crystal	symmetry	case	functional	remark	result	measured
RuAgF6	P-31c	at 10 GPa	LDA	-	largest single-site spin moment (m$_{max}$) 1.814 μ_B	-
CaTiGe$_{2}$O$_{7}$	No. 5	+0.5% biaxial strain parallel to (001)	HSE06	-	unit-cell parameter a 6.899 angstrom; unit-cell parameter b 8.506 angstrom; lattice parameter c 4.756 angstrom; theoretical density 4.183 g/cm3; ⟨d$_{NN}$⟩ 1.803 angstrom; shortest center-to-vertex distance in the O coordination polyhedron 1.722 angstrom	-
MnNi$_{12}$Ag$_{3}$	No. 123	-	r2SCAN	-	total magnetic moment per atom 0.7 μB/atom	-
PbGe6S2Se5	C2/m	-	PBEsol	-	average nearest-neighbor distance at the 6-coordinate Pb site 2.973 angstrom	-
MgZrCu	P4/nmm	-	HISS	-	density of states N(E) averaged over approximately E$_{F}$ ± 0.2 eV 0.283 states/eV per atom	-
Ca$_{2}$PdH$_{4}$	No. 139	-	PET-MAD-S 1.6 (machine-learned potential)	-	ΔE$_{f}$ -0.6 eV per atom	-
Sr2AuAsO6	C2/m	+1.5% biaxial strain in the (010) plane, other dimensions held	HSE06	-	calculated band gap E$_{g}$ 3.2 eV	-
CrW3C2N2	P3m1	-	HISS+SOC	-	cell volume per atom 9 A^3/atom	-
ordered Cd$_{0.25}$Zn$_{0.5}$Hg$_{0.25}$Se$_{0.75}$Te$_{0.25}$	No. 8	ordered, space group Cm, 67% unlike pairs	r2SCAN	-	cell volume per atom 27 A^3/atom	-
Mn2RuGa3	P4/mmm	-	LDA	-	calculated band gap E$_{g}$ 0.0 eV	-
beta-InSe	No. 194	under 1 GPa	TASK	-	calculated direct gap E$_{g}$,dir 1.581 eV	InSe (P63/mmc) at ambient pressure: band gap = 1.34 eV (single crystal, 17 K, optical absorption edge)
MoRu$_{6}$Co	No. 35	-	MACE-MPA-0 (machine-learned potential)	-	bulk modulus B$_{0}$ 315 GPa	-
Y$_{4}$IrTe$_{3}$	No. 139	-	OFR2	doubtful: it includes the strain energy of another functional's geometry	relative energy vs. Cmmm ordering 184.4 meV atom⁻¹	-
BaAu$_{2}$AlGa	No. 25	-	r2SCAN	-	longest Au bond length in the first coordination shell 2.714 angstrom	-
HfZr2CrC4	P-1	P-1 order	r2SCAN	-	total magnetic moment per atom 0.2 μB/atom	-
RuCoNi$_{2}$Si$_{8}$	No. 166	-	HISS	-	density of states N(E) averaged over approximately E$_{F}$ ± 0.4 eV 0.197 states/eV per atom	-
BaCrF$_{6}$	No. 166	AFM, alternating (10$\bar{1}$1) planes	SOGGA	doubtful: it includes the strain energy of another functional's geometry	E − E(FM start) 12.00 meV per Cr atom	-
ordered ZnSn$_{0.5}$Ge$_{0.5}$O$_{3}$	No. 146	-	SevenNet-l3i5 (machine-learned potential)	-	ΔE$_{f}$ -1.5 eV per atom	-
SrTiO$_{3}$	No. 74	-	HSE06	-	median photon energy of the optical transitions 7.779 eV	-
C3H9ClSn	P21/m	at 4 GPa	r2SCAN+D3(BJ)	-	cell volume per atom 9 A^3/atom	-
Cu$_{3}$AsCl$_{3}$	No. 6	-	r2SCAN	-	ΔE$_{f}$ -0.5 eV per atom	-
ZnPbSeTe	No. 156	constrained to the ZnHgSeTe lattice	LDA	-	calculated band gap E$_{g}$ 0.0 eV	-
half-Heusler TiPtGe	-	-	HSE06	-	calculated band gap E$_{g}$ 1.6 eV	-
HBr phase III	No. 36	-	GW (G0W0 from PBE)	-	calculated band gap E$_{g}$ 7.2 eV	-